Computed values

We ran DFT (r2SCAN) on tetragonal RbSn in No. 134 and found that its cell volume per atom is 55.4 Å^3/atom. Experimentally, RbSn (I41/acd) has a volume of 41.50 Å³/atom (295 K, diffraction). When hexagonal YCo₃Zn₂ in No. 191 is calculated with DFT (r2SCAN), the calculated density is 7.46 g/cm³, the cohesive energy Ec is 3.71 eV per atom and the D(EF) is 0.343 per eV per atom. When delta-LiAlO₂ is calculated with hybrid DFT (HSE06), the magnetization M is 0.00 μ_B/atom. We ran DFT (r2SCAN) on NaCoFeO3 in Cc and found that its cell volume per atom is 12.7 Å^3/atom. When orthorhombic Tl₂Cd₃Te₄ in No. 72 is calculated with r²SCAN+rVV10, the magnetization M is 0.00 μ_B/atom. We ran DFT (r2SCAN) on orthorhombic K₂Mo₃O₁₀ in No. 42 and found that its calculated direct band gap is 2.50 eV. We ran r²SCAN+rVV10 on LiVO3 in C2/c and found that its E_form is -2.50 eV per atom. We ran DFT (r2SCAN) on cubic CuV₂O₄ in No. 227 and found that its calculated density is 5.29 g/cm³, its cohesive energy Ec is 5.68 eV per atom and its D(EF) is 0.58 per eV per atom.